DFT results

When Pb2BaCs2Te4 in No. 12 is calculated with vdW-DF-cx, the computed band gap is 0.9 eV. When Sn2MgPb2Te5 in No. 166 is calculated with r²SCAN, the formation energy is -0.5 eV/atom. We ran r2SCAN+rVV10+SOC on CaI2 in Pnma and found that its volume is 41 Å³/atom. We ran r²SCAN on VGdO4 in No. 125 and found that its largest spin moment on one atom is 6.750 μB. When MgCd5S3Se3 in No. 156 is calculated with r2SCAN+D3(BJ), the computed band gap is 1.4 eV. We ran r2SCAN+rVV10 on MoGe3S4Se4 in No. 156 and found that its density of states within about 0.4 eV of the Fermi level is 0.272 states/eV per atom. When Sn2SrBa2O7 in No. 139 is calculated with GGA-PBEsol, the volume is 15 Å³/atom. When GaNbHfC in No. 187 is calculated with r²SCAN, the elastic constant C33 is 279.8 GPa, the elastic constant C44 is 128.5 GPa, the Poisson's ratio (Hill average) is 0.235, the longitudinal speed of sound in a polycrystal is 5.754 km/s, the transverse speed of sound in a polycrystal is 3.385 km/s and the elastic Debye temperature is 451.0 K. We ran DFT-LDA on CuCr2S4 in P2/m (remark: doubtful: it includes the strain energy of another functional's geometry) and found that its formation energy is -0.6 eV/atom. We ran r²SCAN on NbMoW4CN5 in Pm and found that its formation energy is -0.4 eV/atom. When SnCo4Fe3 in No. 123 is calculated with PBEsol+DMFT, the largest lasting moment of a d shell in the paramagnet is 2.472 μB and the largest instantaneous moment of a d shell is 2.701 μB. When TiIn2S3 in No. 11 is calculated with r2SCAN+rVV10, the density is 4.762 g/cm³, the mean distance to the nearest neighbour is 2.524 Å, the lattice constant a is 8.514 Å, the lattice constant b is 3.550 Å, the lattice constant c is 8.764 Å and the β of the conventional cell is 100.3 °. We ran GGA-PBEsol on TaLiS3 in No. 62 (remark: without LO-TO splitting) and found that its highest zone-center phonon frequency is 464 cm-1. We ran r²SCAN on Co5NbTi4 in No. 123 (at p = 12 GPa) (remark: doubtful) and found that its density of states within about 0.2 eV of the Fermi level is 0.717 states/eV per atom and its largest spin moment on one atom is 1.159 μB. We ran HSE on SbGaCl6 in No. 148 and found that its computed band gap is 2.9 eV. We ran r²SCAN on C4H7BrINTe2 in No. 9 (uniaxial strain ∥ [001]: +1%) (remark: doubtful) and found that its mean electron effective mass is 2.68 m_e. We ran SCAN+rVV10 on Mo3WSe12 in Cm (remark: doubtful: the gap is so narrow that the bands may be inverted) and found that its mean electron effective mass is 0.97 m_e. When Pd4Fe3Si in No. 139 is calculated with AM05 (remark: not the ground state; doubtful: it includes the strain energy of another functional's geometry), the formation energy is -0.1 eV/atom. When CdCuMn2 in No. 216 is calculated with GGA-PBEsol, the net magnetic moment is 0.0 μB/atom. When Ag2GeS3 in No. 36 is calculated with HSE, the computed smallest direct gap is 1.939 eV. Experimentally, it has a smallest direct gap of 2.13 eV (powder, UV-vis diffuse reflectance). When stannite ZnCu2SiTe4 in No. 121 (+1.5% (110) biaxial strain) is calculated with GW (G₀W₀@r2SCAN), the computed band gap is 0.8 eV. Measurements on unstrained ZnCu2SiTe4 (stannite, I-42m) find a band gap of 1.47 eV (300 K, direct). We ran mBEEF on HfWS2Te2 in No. 164 and found that its computed band gap is 0.0 eV. We ran HSE on CuInSnTeSe3 in P1 and found that its lattice constant a is 5.844 Å, its lattice constant b is 5.812 Å, its lattice constant c is 7.073 Å, its density is 5.497 g/cm³, its mean distance to the nearest neighbour is 2.526 Å and its shortest distance from Cu to its first shell of neighbours is 2.472 Å. When AlScY2O6 in No. 12 is calculated with WC, the computed band gap is 4.2 eV.